{"formula": "Ba7SrSn12O32", "sg": "Cm", "xc": "r2SCANh", "ΔH_f [eV per atom]": -2.28}
{"formula": "tetragonal Ga4SiSb2Te", "sg": "No. 121", "xc": "HSE06+D3", "magnetic moment [Bohr magnetons per atom]": 0.00}
{"formula": "monoclinic ordered BeSnAs0.5P1.5", "sg": "No. 5", "case": "Ni on the Sn site", "xc": "the study of a defect (r2SCAN, against HSE06's band edges)", "mid-gap defect formation energy in the most favourable chemical-potential limit [eV]": 1.95, "mid-gap defect formation energy minimised over sites and allowed chemical potentials [eV]": 1.95}
{"formula": "(001) orthorhombic CaB2C6 surface", "sg": "No. 63", "xc": "r²SCAN", "WF [eV]": 2.43}
{"formula": "tetragonal V16H", "sg": "No. 115", "case": "spin polarization neglected", "xc": "r²SCAN", "ΔH_f [eV per atom]": -0.03}
{"formula": "orthorhombic lanthanum chromium triantimonide", "sg": "No. 57", "xc": "r2SCAN+rVV10", "maximum on-site magnetic moment [μB]": 3.17, "saturation magnetization [T]": 0.00, "unsigned degree of spin polarisation at E_F [%]": 0.00, "magnetic energy difference ΔE = E_other − E_FM (lowest-energy other order) [meV per magnetic atom]": -37, "measured": "ordered moment = 1.61 μB (single crystal, for Cr, 2 K, SQUID magnetometry), net moment = 0.322 μB/atom (roughly, in 5 T along the easy axis, at 2 K, by SQUID magnetometry, on a single crystal)"}
{"formula": "orthorhombic CdBaO2", "sg": "No. 62", "xc": "HSE06", "calculated VBM–CBM gap [eV]": 2.25}
{"formula": "monoclinic strontium magnesium pyrophosphate", "sg": "No. 14", "xc": "HSE06", "magnetic moment [Bohr magnetons per atom]": 0.00}